formula & space group & system & lab value & theory & remark & result \\
\hline
Mg2ZrO4 & Fd-3m & - & - & MACE-MPA-0 (machine-learned potential) & - & volume per atom 11.8 A^3/atom \\
HgBiS$_{2}$ & #156 & - & - & PBE & - & volume per atom 29.5 A^3/atom \\
In2GaAlO6 & Cm & - & - & r²SCAN & - & lattice parameter a 12.14 Å; unit-cell parameter b 3.123 Å; unit cell dimension c 6.407 Å; density 6.017 g/cm³; mean nearest-neighbor separation 1.936 Å; conventional unit-cell parameter β 106.3 ° \\
Ga4AlP5 & I-4 & on the lattice of Ga4AlAs5 & - & HSE06@PBE & - & calculated lowest direct band-gap energy E$_{dir}$ 1.937 eV \\
Zr$_{3}$Al$_{3}$C$_{5}$ & #194 & - & - & SevenNet-l3i5 (machine-learned potential) & - & volume per atom 12.3 A^3/atom \\
Rb$_{8}$SnGeS$_{8}$ & #216 & [001] axis strained uniaxially by +1.5% & - & PBEsol & - & strain energy E$_{s}$ 0.488 meV atom⁻¹; uniaxial normal stress (compression negative) 0.346 GPa \\
halite (NaCl) & - & - & volume = 21.99 Å³/atom (293 K, diffraction) & MS2 & - & volume per atom 21.8 A^3/atom \\
chalcopyrite CuGaSe$_{2}$ & #122 & under 6 GPa pressure & CuGaSe2 (I-42d) at ambient pressure: highest zone-centre phonon = 257 cm⁻¹ (polarised infrared reflectivity) & SevenNet-0 (machine-learned potential) & without LO-TO splitting & highest-frequency Γ mode without LO–TO splitting 250 1/cm \\
Ca2TiSiO6 & Fm-3m & - & volume = 10.17 Å³/atom (diffraction) & LDA & - & volume per atom 9.9 A^3/atom \\
perovskite-type LuRh$_{3}$B & - & - & - & r²SCAN & - & density of electronic states g(E) within roughly 0.2 eV on either side of the Fermi level 0.651 states/eV per atom \\
Al$_{2}$AsSb & #156 & - & - & MS2 & - & electron effective mass 0.15 m_0 \\
GeBi$_{2}$Te$_{4}$ & - & freestanding sheet, uniaxially strained in-plane by +1.6%, normal to a shortest lattice vector, remaining dimensions unchanged & - & PW91 & - & EA 4.14 eV \\